First-principles data

- InAlS3 (space group Cmc21): BEEF-vdW bulk modulus K 30 GPa
- Sc5Pd (space group C2/m): PET-MAD-S 1.6 (machine-learned potential) bulk modulus K 59 GPa
- ScAuO2 (space group R-3m): LDA bulk modulus K 165 GPa
- Lu2TaBiO8 (space group C2): GGA-PBEsol bulk modulus K 148 GPa
- La2S2Se (space group Immm): GGA-PBEsol bulk modulus K 51 GPa
- Sr2MgPbS4 (space group P2/m): GGA-PBEsol bulk modulus K 59 GPa
- Nowotny–Juza lithium zinc phosphide: GGA-PBEsol bulk modulus K 70 GPa
- PbMg4Te3Se2 (space group C2/m): PET-OMAD-S (machine-learned potential) bulk modulus K 50 GPa
- LiZnPSe4 (space group I-4): MACE-MPA-0 (machine-learned potential) bulk modulus K 23 GPa
- Rb2PdO2 (space group Immm): GGA-PBEsol bulk modulus K 59 GPa
- TePBr (space group P3m1): rev-vdW-DF2 bulk modulus K 32 GPa
- Li4Al4Si3Ge (space group P-43m): GGA-PBEsol bulk modulus K 64 GPa
- TiP2S6 (space group R3): PET-OMAD-S+D3(BJ) (machine-learned potential) bulk modulus K 25 GPa
- alpha-SnS (space group Pnma), at 4.5 GPa: PET-OMAD-S (machine-learned potential) bulk modulus K 66 GPa [lab value: SnS (Pnma): bulk modulus 36.6 GPa (synchrotron powder XRD under pressure)]
- NbTi2AlB (space group P4/mmm): HSE06 bulk modulus K 158 GPa
- TiMoS3Se (space group P3m1): rVV10 bulk modulus K 51 GPa
- Zn5S2Se2Te (space group I-4m2): PET-OMat-S (machine-learned potential) bulk modulus K 57 GPa
- Na2LuScSeS3 (space group Pm): GGA-PBEsol bulk modulus K 51 GPa
- CuNO3 (space group R-3c): GGA-PBEsol bulk modulus K 80 GPa
- Sn5Ge2Si3 (space group R3m): PET-OMAD-S (machine-learned potential) bulk modulus K 51 GPa
- RhAg2Zn4 (space group I4/mmm): GGA-PBEsol bulk modulus K 122 GPa
- Y2CrN (space group R-3m): HSE06 bulk modulus K 66 GPa
- Y4PSb3 (space group Cmmm): PET-OMat-S (machine-learned potential) bulk modulus K 63 GPa
- MgPt4PdSb (space group P4/mmm): GGA-PBEsol bulk modulus K 186 GPa
- ScGaBi2S6 (space group Pm): GGA-PBEsol bulk modulus K 37 GPa
- Hf3MoCN3 (space group Amm2): MACE-MPA-0 (machine-learned potential) bulk modulus K 259 GPa
- BaRu2Sn (space group R-3m): GGA-PBEsol bulk modulus K 81 GPa
- half-Heusler LiCdAs: GGA-PBEsol bulk modulus K 53 GPa
- FePt2In (space group P4/mmm): PET-OMat-S (machine-learned potential) (remark: not the ground state) bulk modulus K 164 GPa
- HfNbCS (space group P-6m2): PET-MAD-S 1.6 (machine-learned potential) bulk modulus K 171 GPa
- Hg5SeTe4 (space group R3m): Stillinger-Weber (force field) bulk modulus K 44 GPa
- SrZn2O3 (space group Immm): rigid-ion Morse (force field) bulk modulus K 125 GPa